Calculated properties

MnNiCu2 in I-4m2 by DFT-PBEsol → c12 145.1 GPa, c13 142.3 GPa, c33 235.8 GPa, c44 110.5 GPa, largest local spin magnetic moment μ_spin 3.362 μ_B, Poisson's ratio (Voigt–Reuss–Hill average) 0.305
MgRuRhSi in F-43m by DFT-PBEsol → B_0 208 GPa
Mg3Zn2S4Te in P1 by DFT-PBEsol → average ε_∞ 5.346, directionally averaged long-wavelength refractive index 2.312
ZrIrCuAl in No. 216 by DFT-PBEsol → a 6.258 Å, mass density 10.14 g cm⁻³, avg. NN distance r_NN 2.710 Å
GeSi10C in No. 156, -1% biaxial strain in the (0001) plane by DFT-r2SCAN → ε_⊥ (normal to the (0001) plane) 0.399 %
BaSr2CaO4 in Cmmm, -0.8% biaxial strain in the (001) plane by DFT (LDA) → strain energy 1.330 meV atom⁻¹, mean biaxial stress (tension positive) -1.642 GPa
Mo4S3SeTe4 in No. 156 by r2SCAN+rVV10 → G_Hill 33.03 GPa, Young's modulus (Voigt–Reuss–Hill average) 79.55 GPa, c11 154.0 GPa, c12 5.88 GPa, c13 19.90 GPa, c33 49.50 GPa
wurtzite AlAs in P63mc, +1.2% uniaxial strain along [0001] by DFT-PBEsol → volume per atom 23 A^3/atom; vs observed: unstrained AlAs (F-43m): volume 22.67 Å³/atom (diffraction)
Be2Hg2STe3 in Pmm2, -2% biaxial strain in the (001) plane by DFT-r2SCAN → strain energy 4.780 meV atom⁻¹, mean biaxial stress (tension positive) -1.497 GPa
MnPt7 in No. 225 by DFT-HSE06 (remark: not the ground state) → frequency of the lowest Γ-point optical mode (negative values denote imaginary frequencies) 85.26 cm-1
AcLu3O6 in Cm by DFT-r2SCAN (remark: doubtful) → effective mass of electrons 1.00 m₀
CsRb2MgBr5 in Immm by PBE0 → theoretical smallest valence-to-conduction band gap at the same k-point 5.698 eV
SrAgO2 in C2/m by MACE-MPA-0 (machine-learned potential) → ΔH_f -1.6 eV atom⁻¹
ScZn2In in P4/mmm by DFT-PBEsol (remark: without LO-TO splitting) → highest phonon wavenumber at q = 0 (without LO–TO splitting) 243 cm-1
Ce2Rh in No. 166 by AM05+SOC → N(E) within ~0.2 eV of E_F 2.535 states/eV per atom, mean Fermi speed 1.423 10⁵ m/s
Sr4SbTe2Cl in No. 139, -1.2% biaxial strain in the (100) plane by r2SCAN50 → theoretical electronic band gap 3.7 eV